Simulation summary

Pb2ThO4 (space group P4/nmm) by r²SCAN, of the electrons alone, at long wavelengths -> n 2.342, optical birefringence 0.066
monoclinic K4CuAuBi2 (space group C2/m) by r²SCAN+rVV10 -> mass density 5.17 g cm⁻³, cohesion energy 2.48 eV/atom
monoclinic GdCr2 (space group C2) by r²SCAN+rVV10 -> total magnetic moment per atom 0.0 μ_B/atom
triclinic Ga5P6H3 (space group P1) by DFT (r2SCAN) -> E_form -0.3 eV/atom
cubic Li2BaSrH6 (space group Fm-3m) by G0W0 from r²SCAN -> calculated difference between the direct and fundamental G0W0 band gaps without excitonic effects 0.00 eV
trigonal Li5O2F (space group P3m1) by DFT (r2SCAN) -> E_form -2.2 eV/atom
orthorhombic NaMgPO4·H2O (space group Pmn21) by DFT (r2SCAN) -> V/N 10 Å³ per atom
Ti3W2C5 (space group R-3m) by DFT (r2SCAN) -> total magnetic moment per atom 0.0 μ_B/atom
triclinic Li2Er2Cr4O15 (space group P1) by r²SCAN+U -> mass density 3.94 g cm⁻³
orthorhombic calcium dioxide (CaO2) (space group Immm) by hybrid DFT (HSE06) -> calculated minimum direct energy gap 4.66 eV
triclinic Li2FePdO4 (space group P-1) by DFT (r2SCAN) -> mass density 5.24 g cm⁻³, decomposition energy ΔEd (compound minus competing phases) 110 meV/atom, cohesion energy 4.38 eV/atom
GaIrO4 (space group I41md) by DFT (r2SCAN) -> V/N 10 Å³ per atom
orthorhombic SrCaSc2O5 (space group Cmcm) by DFT-PBE -> total magnetic moment per atom 0.0 μ_B/atom
tetragonal LiZn2AlS4 (space group P-42m) by DFT (r2SCAN) -> V/N 19 Å³ per atom
orthorhombic VFe (space group Cmmm) by DFT (r2SCAN) -> V/N 12 Å³ per atom [expt.: VFe (Pm-3m): volume = 12.32 Å³/atom (diffraction)]
tetragonal thorium orthogermanate (ThGeO4) (space group I41/amd), element: Th by r²SCAN, harmonic -> r2SCAN frequency of the lowest optical mode at Γ (negative values denote imaginary frequencies) 107 cm^-1, highest Γ-point phonon frequency without LO-TO splitting (r2SCAN) 827 cm^-1, lowest r2SCAN vibrational frequency among modes that double the unit cell (negative for an imaginary mode) 44 cm^-1, r2SCAN most negative phonon frequency (0 if no imaginary modes) 0 cm^-1, upper limit of the r2SCAN phonon spectrum 853 cm^-1, centre of gravity of the r²SCAN vibrational density of states 357 cm^-1
delafossite AgTaN2 (space group R-3m) by DFT (r2SCAN) -> total magnetic moment per atom 0.0 μ_B/atom
monoclinic KLi2NbO4 (space group P21/m) by DFT (r2SCAN) -> total magnetic moment per atom 0.0 μ_B/atom
orthorhombic K2MnO3 (space group Cmcm) by r²SCAN+rVV10 -> calculated minimum direct energy gap 2.81 eV
Na2LiBe3As3 (space group P3m1) by r²SCAN+rVV10 -> mass density 3.22 g cm⁻³, decomposition energy ΔEd (compound minus competing phases) 18 meV/atom, cohesion energy 3.27 eV/atom
cubic Tl2MnVCl6 (space group Fm-3m) by DFT (r2SCAN) -> maximum local magnetic moment 4.41 Bohr magnetons, net magnetization 0.00 T, magnetic energy difference ΔE = E_other − EFM (lowest-energy other order) -1 meV per magnetic atom
triclinic Cs3CoSe3 (space group P-1) by r²SCAN+rVV10 -> maximum local magnetic moment 2.50 Bohr magnetons, net magnetization 0.00 T, magnetic energy difference ΔE = E_other − EFM (lowest-energy other order) -9 meV per magnetic atom
rhombohedral RbMn2Cd2P3 (space group R3m) by r²SCAN+rVV10 -> E_form -0.4 eV/atom
trigonal SrB2O3F2 (space group P31m) by DFT-PBE -> E_form -2.9 eV/atom